DFT results

Q: What does r2SCAN give for marcasite-type sodium hyperoxide?
A: The incompressibility is 36 GPa.

Q: What does r2SCAN give for ScBO<sub>3</sub> (scandium orthoborate) (space group Cmcm)?
A: The incompressibility is 196 GPa.
Measurements on ScBO3 (R-3c) find a bulk modulus of 166 GPa (synchrotron powder XRD in a diamond anvil cell at room temperature).

Q: What does r2SCAN+rVV10 give for Rb2SrF4 (space group Pbam)?
A: The incompressibility is 34 GPa.

Task: estimate the r2SCAN result for LiSc<sub>12</sub>N<sub>6</sub>H<sub>11</sub>F<sub>30</sub> (space group P1).
Answer: incompressibility 30 GPa

Task: estimate the PBEsol result for Ti6InGa (space group Pm-3).
Answer: incompressibility 122 GPa

Task: estimate the r2SCAN+U result for orthorhombic TiGdO<sub>3</sub>.
Answer: incompressibility 188 GPa

Task: estimate the r2SCAN result for Zn<sub>3</sub>Pt<sub>2</sub>Cs (space group Cmcm).
Answer: incompressibility 70 GPa

Task: estimate the r2SCAN result for ReUB<sub>4</sub> (space group Pmmm).
Answer: incompressibility 224 GPa

Task: estimate the r2SCAN+rVV10 result for NiAs-type vanadium monophosphide (space group P6<sub>3</sub>/mmc).
Answer: incompressibility 125 GPa

Task: estimate the r2SCAN result for Rh<sub>3</sub>Ca<sub>2</sub>Si (space group R-3m).
Answer: incompressibility 129 GPa

Q: What does r2SCAN give for Be<sub>2</sub>Y<sub>2</sub>SiO<sub>7</sub> (space group P-42<sub>1</sub>m)?
A: The incompressibility is 173 GPa.

Q: What does r2SCAN give for TcNb<sub>10</sub>Bi<sub>4</sub>TeO<sub>36</sub> (space group P1)?
A: The incompressibility is 96 GPa.